With DFT (PBEsol), we obtain for hexagonal IrCu [P-6m2, hexagonal] a wavenumber of the lowest-lying optical phonon at the Brillouin zone centre (negative if imaginary) of 107.1 cm-1.
With BLYP, we obtain for Pb2SSe [P4/mmm] (+3% uniaxial strain along [001], other dimensions held) a wavenumber of the lowest-lying optical phonon at the Brillouin zone centre (negative if imaginary) of -84.84 cm-1.
With PET-OMAD-S (machine-learned potential), we obtain for monoclinic Y2Sc2AlN5 [C2/m, monoclinic] an average volume per atom of 12 Å3/atom.
Calculations on α-Ti [P63/mmc] (at 16 GPa) with r2SCAN meta-GGA yield an electronic DOS in a window of about ±0.2 eV centered on the Fermi energy of 0.810 states/eV per atom and a mean Fermi velocity ⟨vF⟩ of 3.415 10⁵ m/s.
Calculations on orthorhombic K2PtSeS [Pmmm, orthorhombic] (-1.6% biaxial strain parallel to (001)) with DFT-LDA yield an average volume per atom of 23 Å3/atom.
With DFT (PBEsol), we obtain for rhombohedral ordered In0.5Al1.5O3 [R3, rhombohedral] (-1% biaxial strain parallel to (0001)) a wavenumber of the lowest-lying optical phonon at the Brillouin zone centre (negative if imaginary) of 179.2 cm-1, a mean high-frequency relative permittivity of 3.669, a directionally averaged long-wavelength refractive index of 1.916 and an optical birefringence (extraordinary minus ordinary) of -0.019.
With DFT-LDA, we obtain for Cs3As5O9 [P31m] a direction-averaged hole mass mh (harmonic mean) of 1.723 m0.
In experiments on SiO2 (P3221), the volume is 13.03 Å³/atom (diffraction). Calculations on tetragonal silica [I4/mmm, tetragonal] with rigid-ion Morse (force field) yield an average volume per atom of 18 Å3/atom.